SCAN+rVV10 gives hexagonal Hf3Zr3FeSe2 [P-62m] (superlattice with 1/1 periodicity) a density of states N(E) averaged over approximately E_F ± 0.4 eV of 0.699 states/eV per atom.
PBEsol predicts that LuScNAs [P2/m] (1 + 1 superlattice) has a density of states N(E) averaged over approximately E_F ± 0.4 eV of 0.289 states/eV per atom.
SOGGA gives rhombohedral Ta2Cr3Co [R-3m] a density of states N(E) averaged over approximately E_F ± 0.4 eV of 1.283 states/eV per atom, a near-E_F spin polarization of -0.47 % and a highest spin moment of any atom of 0.428 μ_B.
PBEsol predicts that CuNi [P-6m2] (1 + 1 superlattice) has a density of states N(E) averaged over approximately E_F ± 0.4 eV of 1.197 states/eV per atom.
TASK gives tetragonal ordered Ba2Zn0.5Cd0.5 [P4/mmm] (superlattice with 1/1 periodicity) a density of states N(E) averaged over approximately E_F ± 0.4 eV of 0.828 states/eV per atom.
r2SCAN+rVV10 predicts that orthorhombic NbNiGe [Pnma] has a density of states N(E) averaged over approximately E_F ± 0.4 eV of 0.586 states/eV per atom.
PBEsol gives monoclinic LaScZr2P4 [P2/m] (superlattice with 1/1 periodicity) a density of states N(E) averaged over approximately E_F ± 0.4 eV of 0.379 states/eV per atom.
r2SCAN+rVV10 gives tetragonal MoNi3Pd4 [P-4m2] a density of states N(E) averaged over approximately E_F ± 0.4 eV of 1.194 states/eV per atom.
optB86b-vdW gives trigonal Au6CuPdIn2 [P3m1] (superlattice with 1/1 periodicity) a density of states N(E) averaged over approximately E_F ± 0.4 eV of 0.360 states/eV per atom.
PBEsol gives hexagonal Ag2CuNiIn4 [P-6m2] (superlattice with 1/1 periodicity) a density of states N(E) averaged over approximately E_F ± 0.4 eV of 0.413 states/eV per atom.
vdW-DF predicts that tetragonal ZrRu2Ge2 [I4/mmm] has a density of states N(E) averaged over approximately E_F ± 0.4 eV of 0.481 states/eV per atom.
TM predicts that β-W-type Nb3In (remark: doubtful: the average over energy may be far from the value at the Fermi level itself, and can even change the other way) has a density of states N(E) averaged over approximately E_F ± 0.4 eV of 1.321 states/eV per atom.
r2SCAN predicts that NiGe2 [Fm-3m] has a density of states N(E) averaged over approximately E_F ± 0.4 eV of 0.346 states/eV per atom, a G_VRH of 36.05 GPa, a VRH-averaged elastic modulus E of 98.50 GPa, a C11 of 166.1 GPa, a C12 of 100.9 GPa and a C44 of 38.56 GPa.
r2SCAN predicts that U2BiSbTe2 [P-4m2] (1 + 1 superlattice) has a density of states N(E) averaged over approximately E_F ± 0.4 eV of 0.945 states/eV per atom, a near-E_F spin polarization of 83.65 % and a highest spin moment of any atom of 2.689 μ_B.
HSE06 gives MgPtAl [P63/mmc] a density of states N(E) averaged over approximately E_F ± 0.4 eV of 0.254 states/eV per atom.
BEEF-vdW gives monoclinic ordered HfTaIn0.5Ga0.5 [P2/m] (superlattice with 1/1 periodicity) a density of states N(E) averaged over approximately E_F ± 0.4 eV of 0.688 states/eV per atom.
LDA predicts that hexagonal AlAg [P-6m2] (superlattice with 3/3 periodicity) has a density of states N(E) averaged over approximately E_F ± 0.4 eV of 0.319 states/eV per atom.
BLYP predicts that tetragonal MnCo3 [P4/mmm] has a density of states N(E) averaged over approximately E_F ± 0.4 eV of 1.281 states/eV per atom, a near-E_F spin polarization of -23.18 % and a highest spin moment of any atom of 2.911 μ_B. As measured, Co0.75Mn0.25 (alloy, Fm-3m) has an ordered moment of 0.6 μB (for Co, average moment).
HSE12s predicts that monoclinic Pt3PdCoNiGe6 [Pm] has a density of states N(E) averaged over approximately E_F ± 0.4 eV of 0.140 states/eV per atom.
PBEsol+SOC gives rhombohedral MgZr2 [R-3m] a density of states N(E) averaged over approximately E_F ± 0.4 eV of 0.907 states/eV per atom.
r2SCAN+SOC gives orthorhombic Y4GePTe2 [Cmmm] a density of states N(E) averaged over approximately E_F ± 0.4 eV of 0.248 states/eV per atom.
r2SCAN+rVV10 predicts that Y2SiGe [Amm2] (1 + 1 superlattice) has a density of states N(E) averaged over approximately E_F ± 0.4 eV of 0.472 states/eV per atom.
BLYP predicts that tetragonal LaCuAuGa2 [I-4m2] has a density of states N(E) averaged over approximately E_F ± 0.4 eV of 0.600 states/eV per atom.
r2SCAN predicts that monoclinic ordered TaPtSi0.25Ge0.75 [Pm] has a density of states N(E) averaged over approximately E_F ± 0.4 eV of 0.457 states/eV per atom.
rSCAN predicts that orthorhombic VRuCoPt [Pmmm] has a density of states N(E) averaged over approximately E_F ± 0.4 eV of 0.764 states/eV per atom.
rVV10 predicts that orthorhombic CoPt2NiAl4 [Pmmm] has a density of states N(E) averaged over approximately E_F ± 0.4 eV of 0.453 states/eV per atom, a near-E_F spin polarization of -10.07 % and a highest spin moment of any atom of 0.801 μ_B.
r2SCAN gives tetragonal Zr2FeZn [P4/mmm] a density of states N(E) averaged over approximately E_F ± 0.4 eV of 0.705 states/eV per atom, a near-E_F spin polarization of -2.78 % and a highest spin moment of any atom of 1.831 μ_B.
HSE06+D3(BJ) predicts that trigonal VSeS [P3m1] (superlattice with 3/3 periodicity) has a density of states N(E) averaged over approximately E_F ± 0.4 eV of 0.177 states/eV per atom, a near-E_F spin polarization of 63.10 % and a highest spin moment of any atom of 1.454 μ_B.
WC gives Ta4MoWFe2 [P4/mmm] (1 + 1 superlattice) a density of states N(E) averaged over approximately E_F ± 0.4 eV of 0.720 states/eV per atom, a near-E_F spin polarization of 17.51 % and a highest spin moment of any atom of 0.886 μ_B.
PBEsol predicts that hexagonal Nb2PN [P63/mmc] has a density of states N(E) averaged over approximately E_F ± 0.4 eV of 0.548 states/eV per atom.
r2SCAN predicts that CaNiPdGeSi [P4/nmm] (1 + 1 superlattice) has a density of states N(E) averaged over approximately E_F ± 0.4 eV of 0.492 states/eV per atom.
LDA predicts that Cu5Au5Sn2 [P2] (1 + 1 superlattice) has a density of states N(E) averaged over approximately E_F ± 0.4 eV of 0.292 states/eV per atom.